Computed values

Task: estimate the PBEsol0 result for Al2SeS (space group P-6m2) (under -2.25% of biaxial strain in the (0001) plane).
Answer: computed largest eigenvalue gap in the neighborhood of the Fermi level 2.716 eV and computed HOMO-LUMO gap 2.716 eV

Task: estimate the DFT (LDA) result for a 2D form of CrP2Se8V (space group C2) (1 monolayer) (remark: doubtful: it includes the strain energy of another functional's geometry).
Answer: E_f -0.15 eV per atom

Task: estimate the DFT (r2SCAN) result for the (111) surface of Fe (space group Fm-3m) (11.8 Å film) (remark: doubtful).
Answer: vacuum work function 5.23 eV
When Fe (bcc, Im-3m) is measured, the work function is 4.81 eV (single crystal, (111) face, photoemission).

Q: What does Stillinger-Weber (force field) give for the (11-20) facet of S2SeZn3 (space group R3m) (d_slab = 7.7 Å)?
A: The surface energy γ is 1.09 J/m^2.

Task: estimate the SCAN result for the (11-20) surface of InGaPAs (space group R3m) (4.1 Å film).
Answer: valence band maximum below the vacuum level 5.54 eV

Q: What does PBE+D3(BJ) give for GaTaTe4 (space group P2/m)?
A: The N(E) within ~0.2 eV of EF is 0.511 states/eV per atom.

Task: estimate the PBEsol+D3(BJ) result for the (11-20) facet of AgSe2Tl (space group R3m) (d_slab = 6.5 Å) (remark: doubtful: it includes the strain energy of another functional's geometry).
Answer: surface energy γ 0.55 J/m^2

Q: What does DFT (LDA) give for the (0 1 0) facet of C2Ge5Si3 (space group Cm) (d_slab = 7.3 Å)?
A: The electron affinity is 4.73 eV.

Q: What does HSE06@PBE give for Bi substituting for As (next to 4 Ga) in Ga3AlAs4 (space group Amm2) (1 in 16)?
A: The computed largest eigenvalue gap in the neighborhood of the Fermi level is 0.891 eV and the computed HOMO-LUMO gap is 0.891 eV.
Measurements on Ga0.75Al0.25As (alloy, F-43m) find a band gap of 1.81 eV (film, 300 K, direct, reflectivity).

Task: estimate the DFT (PBEsol) result for the (110) surface of Fe3MnPtNi (space group P4mm) (5.4 Å film).
Answer: magnetic moment 2.23 μ_B/atom

Q: What does DFT (r2SCAN) give for a film with its surfaces parallel to the (110) planes of C2La (t ≈ 14 Å, outermost La atoms replaced with Ce)?
A: The magnetic moment is 0.14 μ_B/atom.

Task: estimate the DFT (PBE) result for the (1 0 0) facet of AsFeNa (space group P4/nmm) (d_slab = 5.9 Å) (remark: doubtful).
Answer: surface energy γ 0.94 J/m^2

Q: What does SevenNet-0 (machine-learned potential) give for the (1 0 0) facet of PdSe2 (space group Pa-3) (d_slab = 9.5 Å)?
A: The surface energy γ is -0.01 J/m^2.

Task: estimate the RPBE result for Sr2ZrTiO6 (space group Fm-3m).
Answer: mean atomic volume 13.6 Å3/atom

Q: What does DFT (PBEsol) give for Al4AsGa2P2Sb3 (space group Pm)?
A: The calculated density is 4.177 g/cm^3, the mean NN distance is 2.474 Å, the a-axis length is 7.134 Å, the cell parameter along the b axis is 4.123 Å, the length of lattice vector c is 10.13 Å and the conventional-cell β is 90.01 degrees.

Task: estimate the DFT (PBEsol) result for the (010) surface of Cu2InAlO4 (space group C2/m) (7.6 Å film).
Answer: computed direct band gap 0.276 eV

Q: What does r²SCANh give for the (1 0 0) facet of Pb3STe2 (space group I4/mmm) (d_slab = 4.5 Å)?
A: The electron affinity is 3.30 eV.

Q: What does DFT (PBEsol) give for Cr2Te3 (space group R-3)?
A: The magnetic moment is 1.21 μ_B/atom.
When Cr2Te3 (P-31c) is measured, the net moment is 0.8 μB/atom (from magnetisation measurements).

Q: What does MEAM (force field) give for the (10-10) facet of w-AlN (d_slab = 13.6 Å)?
A: The surface energy γ is 1.61 J/m^2.

Task: estimate the DFT (LDA) result for a neutral missing magnesium atom (VMg) in MgO6Sr2W (space group I4/m) (supercell of 40 atoms) (remark: doubtful: the moment doesn't fit the electron count, so bands are partly filled on this k-mesh).
Answer: total spin moment per cell 0.807 Bohr magnetons and largest on-site spin moment 0.127 Bohr magnetons

Q: What does WC give for rutile O2Sn (space group P4_2/mnm)?
A: The computed largest eigenvalue gap in the neighborhood of the Fermi level is 0.963 eV and the computed HOMO-LUMO gap is 0.963 eV.
Measurements on it find a band gap of 3.5 eV (approximate).

Q: What does DFT (PBEsol) give for a neutral silicon self-interstitial (Si_i) in beta-tin Si (32-atom simulation cell, with respect to the elemental phases)?
A: The defect formation enthalpy ΔHf is 1.70 eV.

Q: What does DFT (PBE) give for the (0001) surface of Ti3Se4 (space group P63/m) (8.9 Å film)?
A: The vacuum work function is 4.48 eV.

Q: What does PET-MAD-S 1.6 (machine-learned potential) give for Hf5ZrAl2N2 (space group Cm)?
A: The Voigt–Reuss–Hill shear modulus is 91.70 GPa and the VRH Young's modulus is 223.1 GPa.

Task: estimate the PBE+D3(BJ) result for substitutional selenium on the tellurium site (SeTe) (site 1 of 6) in BiSb5Te6 (space group P3m1) (1 out of 18).
Answer: a-axis length 4.299 Å, length of lattice vector c 23.42 Å, ⟨dNN⟩ (dopant site, 3-fold coordination) 2.840 Å and ΔV/V (per-atom volumes) -0.724 %

Task: estimate the DFT (PBEsol) result for the (010) surface of LaAu (space group Cmcm) (5.7 Å film).
Answer: mean NN distance 3.035 Å, film thickness measured between the outermost atomic centers 3.056 Å and min. internuclear distance 2.960 Å

Q: What does DFT (PBEsol) give for a neutral oxygen self-interstitial (O_i) in Al2O4Zn spinel (28-atom simulation cell, with respect to the elemental phases)?
A: The defect formation enthalpy ΔHf is 2.85 eV.

Q: What does DFT (PBEsol) give for AlGaInN6Sc3 (space group Cm)?
A: The E_f is -1.18 eV per atom.

Task: estimate the HSE06@PBE result for a 2D form of MoSSe (space group P-3m1) (1 monolayer).
Answer: computed E_gap 2.26 eV
Experiment gives MoSSe (Janus 1H monolayer, P3m1) an optical gap of 1.75 eV (monolayer, 77 K, photoluminescence).

Q: What does rVV10 give for a 2D form of Se4SnTi (space group P2/m) (4-layer-thick film)?
A: The N(E) within ~0.2 eV of EF is 0.340 states/eV per atom.

Q: What does DFT (r2SCAN) give for AuF6Li (space group R-3)?
A: The length of lattice vector c is 13.64 Å.
When it is measured, a = 4.995, c = 13.704 Å.

Q: What does WC give for the (0 1 0) facet of AsSSe2Tl3 (space group Cm) (d_slab = 9.6 Å)?
A: The valence band maximum below the vacuum level is 4.56 eV.